First-principles data

With r2SCAN+rVV10, we obtain for strontium selenate (SrSeO₄) (I4₁/a) an atomic volume of 13.7 Å3/atom. As measured, SrSeO4 (P21/c) has a volume of 14.52 Å³/atom (diffraction). Calculations on IPZn₂ (I-42d) with DFT-r2SCAN yield an atomic volume of 25.7 Å3/atom. Calculations on Fe10Al6B (P-31m) with DFT-r2SCAN yield an atomic volume of 12.2 Å3/atom. With r2SCAN+rVV10, we obtain for BaBiSn₂ (Cm) an atomic volume of 32.4 Å3/atom. Calculations on potassium monophosphide (KP) (P2₁2₁2₁) with r2SCAN+rVV10 yield an atomic volume of 27.1 Å3/atom. Measurements on KP (P212121) find a volume of 27.59 Å³/atom (diffraction). Calculations on La₃NPb (Pm-3m) with r2SCAN+rVV10 yield an atomic volume of 26.6 Å3/atom. Calculations on cesium tetrachloroaluminate (CsAlCl₄) (Pnma) with r2SCAN+rVV10 yield an atomic volume of 31.1 Å3/atom. As measured, it has a volume of 32.35 Å³/atom (diffraction). Calculations on CuO₄Sr (P-1) with r2SCAN+U yield an atomic volume of 13.3 Å3/atom. With DFT-r2SCAN, we obtain for RbLiCrO4 (P31c) an atomic volume of 16.4 Å3/atom. Experiment gives RbLiCrO4 (P63) a volume of 16.92 Å³/atom (diffraction). Calculations on BaO₆TeV (P-31c) with DFT-r2SCAN yield an atomic volume of 14.9 Å3/atom. With DFT-r2SCAN, we obtain for AuBe5-type HfNi₅ an atomic volume of 12.1 Å3/atom. Calculations on Ge₂Se₃ (R-3m) with vdW-DF3-opt2 yield an atomic volume of 22.1 Å3/atom.